First-principles data

We ran HSE on F substituting for Cl (6-fold site) in RbCl2 (space group I4/mmm) (1 in 20) and found that its theoretical width of the largest electronic gap close to E_F is 3.589 eV and its theoretical HOMO-LUMO energy gap ΔE_HL is 3.589 eV. When ScMnAlS4 (space group Imma) is calculated with HSE, the theoretical width of the largest electronic gap close to E_F is 1.251 eV, the theoretical HOMO-LUMO energy gap ΔE_HL is 1.251 eV and the largest single-site spin moment (m_max) is 4.525 μ_B. We ran r2SCAN-L on K_Sr in SrTa2O6 (strontium metatantalate) (space group Pnma, #62) (substituted fraction x = 1/4) and found that its theoretical width of the largest electronic gap close to E_F is 3.052 eV and its theoretical HOMO-LUMO energy gap ΔE_HL is 0.155 eV. Experimentally, undoped SrTa2O6 (orthorhombic, Pnma) has a band gap of 4.4 eV. We ran HISS on a sheet of AsS2 and found that its theoretical width of the largest electronic gap close to E_F is 3.014 eV and its theoretical HOMO-LUMO energy gap ΔE_HL is 3.014 eV. We ran DD-PBE0 on P_O (4-fold site) in La4 O12 Ti3 (space group R-3, #148) (substituted fraction x = 1/24) and found that its theoretical width of the largest electronic gap close to E_F is 1.548 eV, its theoretical HOMO-LUMO energy gap ΔE_HL is 1.548 eV, its net magnetic moment of the simulation cell (spin only) is 1 μ_B and its largest single-site spin moment (m_max) is 0.532 μ_B. Measurements on La4 O12 Ti3 (R-3) find an optical gap of 3.9 eV (at an unstated temperature, from a diffuse-reflectance Tauc plot, on a powder). We ran WC on Hg_Al in Al2 In1 N6 Sc3 (space group Pmmm, #47) (substituted fraction x = 1/8) and found that its theoretical width of the largest electronic gap close to E_F is 0.671 eV and its theoretical HOMO-LUMO energy gap ΔE_HL is 0.000 eV. We ran HSE on Sc_Y in thortveitite-type yttrium disilicate (16.7% Sc-doped) and found that its theoretical width of the largest electronic gap close to E_F is 6.668 eV and its theoretical HOMO-LUMO energy gap ΔE_HL is 6.668 eV. When a neutral Cu vacancy in CuAlSeTe (space group I212121) (32-atom cell) is calculated with GGA-PBEsol, the theoretical width of the largest electronic gap close to E_F is 0.877 eV and the theoretical HOMO-LUMO energy gap ΔE_HL is 0.000 eV. When Cd2 Te5 Zn3 (space group R3m, #160) is calculated with DD-r2SCANH, the theoretical width of the largest electronic gap close to E_F is 1.968 eV and the theoretical HOMO-LUMO energy gap ΔE_HL is 1.968 eV. Experiment gives Cd0.4Zn0.6Te (alloy, zincblende, F-43m) an optical gap of 1.7 eV (film, direct, thermally evaporated, annealed at 400 C in Ar, UV-VIS-NIR spectroscopy). When Se_Te (6-fold site) in Ag1 Ba1 Bi1 Te3 (space group P21/m, #11) (8.33% Se-doped) is calculated with HSE, the theoretical width of the largest electronic gap close to E_F is 1.423 eV and the theoretical HOMO-LUMO energy gap ΔE_HL is 1.423 eV. We ran AK13 on neutral V_Se (site 2 of 3) in Cd5 S2 Se3 (space group Cm, #8) (30-site supercell) and found that its theoretical width of the largest electronic gap close to E_F is 2.041 eV and its theoretical HOMO-LUMO energy gap ΔE_HL is 2.041 eV. We ran HSE03 on Cu1 Sc1 Sr1 Te3 (space group P21/m, #11) and found that its theoretical width of the largest electronic gap close to E_F is 0.767 eV and its theoretical HOMO-LUMO energy gap ΔE_HL is 0.767 eV. We ran DFT-LDA on Te_I (next to 2 Cd) in Cd1 I4 Zn1 (space group P-4m2, #115) (substituted fraction x = 1/16) and found that its theoretical width of the largest electronic gap close to E_F is 1.605 eV and its theoretical HOMO-LUMO energy gap ΔE_HL is 0.000 eV. We ran B1WC on Cu1 O1 Rb1 (space group I4/mmm, #139) and found that its theoretical width of the largest electronic gap close to E_F is 2.587 eV and its theoretical HOMO-LUMO energy gap ΔE_HL is 2.587 eV. We ran r²SCAN on B_Ga (next to 3 P and 1 Sb) in Al2 Ga2 P3 Sb1 (space group Pm, #6) (substituted fraction x = 1/8) and found that its theoretical width of the largest electronic gap close to E_F is 0.697 eV and its theoretical HOMO-LUMO energy gap ΔE_HL is 0.697 eV. When Sc_Np in a sheet of Np1 O5 Se1 (substituted fraction x = 1/4) is calculated with PBEsol+U+SOC, the theoretical width of the largest electronic gap close to E_F is 1.322 eV and the theoretical HOMO-LUMO energy gap ΔE_HL is 1.322 eV. When neutral V_Se (site 1 of 3) in In2 S1 Se1 (space group P3m1, #156) (36-site supercell) is calculated with rVV10, the theoretical width of the largest electronic gap close to E_F is 0.379 eV and the theoretical HOMO-LUMO energy gap ΔE_HL is 0.379 eV. We ran SCAN+rVV10 on Pt substituting for Cu in CsCu3O2 (space group P-3m1) (11.1% Pt) and found that its theoretical width of the largest electronic gap close to E_F is 1.318 eV and its theoretical HOMO-LUMO energy gap ΔE_HL is 0.000 eV. When Te_S (site 1 of 2) in Ga1 O2 P1 S2 (space group P1, #1) (substituted fraction x = 1/12) is calculated with r²SCAN (remark: doubtful: the cell isn't fully relaxed), the theoretical width of the largest electronic gap close to E_F is 3.046 eV and the theoretical HOMO-LUMO energy gap ΔE_HL is 3.046 eV. We ran DD-r2SCANH on Cd2 O1 S1 (space group Pnma, #62) and found that its theoretical width of the largest electronic gap close to E_F is 1.499 eV and its theoretical HOMO-LUMO energy gap ΔE_HL is 1.499 eV. We ran HSEsol on Cd1 Se9 Zn8 (space group Cm, #8) (middle pair) and found that its theoretical width of the largest electronic gap close to E_F is 2.062 eV and its theoretical HOMO-LUMO energy gap ΔE_HL is 2.062 eV. We ran HISS on Co substituting for Rh in KRhTe2 (space group P-3m1) (1 in 9) and found that its theoretical width of the largest electronic gap close to E_F is 1.148 eV and its theoretical HOMO-LUMO energy gap ΔE_HL is 1.148 eV. We ran PBEsol0 on a neutral As-on-P antisite (site 1 of 2) in In4Ga3P2As5 (space group R3m) (42-atom cell) and found that its theoretical width of the largest electronic gap close to E_F is 1.039 eV and its theoretical HOMO-LUMO energy gap ΔE_HL is 1.039 eV. When Si7CGe6 (space group R3) is calculated with DFT-LDA, the theoretical width of the largest electronic gap close to E_F is 0.563 eV and the theoretical HOMO-LUMO energy gap ΔE_HL is 0.563 eV. When P substituting for N (5-fold site) in Mg3BN3 (space group P63/mmc) (1 in 24) is calculated with HSE, the theoretical width of the largest electronic gap close to E_F is 1.704 eV and the theoretical HOMO-LUMO energy gap ΔE_HL is 1.704 eV. When Ir_Al in chalcopyrite copper aluminum disulfide (space group I-42d, #122) (substituted fraction x = 1/8) is calculated with r²SCAN, the theoretical width of the largest electronic gap close to E_F is 0.891 eV and the theoretical HOMO-LUMO energy gap ΔE_HL is 0.000 eV. When undoped CuAlS2 (chalcopyrite, I-42d) is measured, the band gap is 3.5 eV (298 K). We ran r2SCANh on Sb_Bi (site 2 of 2) in Ag2 Bi2 O2 S1 Se1 (space group P4mm, #99) (substituted fraction x = 1/8) and found that its theoretical width of the largest electronic gap close to E_F is 1.261 eV and its theoretical HOMO-LUMO energy gap ΔE_HL is 1.261 eV. When Cl2 H1 Tl1 (space group P21/m, #11) is calculated with HSE, the theoretical width of the largest electronic gap close to E_F is 4.401 eV and the theoretical HOMO-LUMO energy gap ΔE_HL is 4.401 eV. When C2 Mg1 O6 Sn1 (space group R-3, #148) is calculated with r²SCAN, the theoretical width of the largest electronic gap close to E_F is 4.093 eV and the theoretical HOMO-LUMO energy gap ΔE_HL is 4.093 eV. When Cd substituting for Zn in LiNbO3-type ZnTiO3 (space group R3c) (1 in 8) is calculated with HSE, the theoretical width of the largest electronic gap close to E_F is 4.532 eV and the theoretical HOMO-LUMO energy gap ΔE_HL is 4.532 eV. Experiment gives undoped ZnTiO3 (R-3) a band gap of 3.06 eV. We ran RS-DDH+SOC on O_S in Ag2 Ge1 Hg1 S4 (space group I-42m, #121) (substituted fraction x = 1/16) and found that its theoretical width of the largest electronic gap close to E_F is 1.075 eV and its theoretical HOMO-LUMO energy gap ΔE_HL is 1.075 eV. When Se_O (site 3 of 4) in Ba2 O4 V1 (space group P21/c, #14) (substituted fraction x = 1/16) is calculated with BEEF-vdW, the theoretical width of the largest electronic gap close to E_F is 2.339 eV and the theoretical HOMO-LUMO energy gap ΔE_HL is 0.051 eV.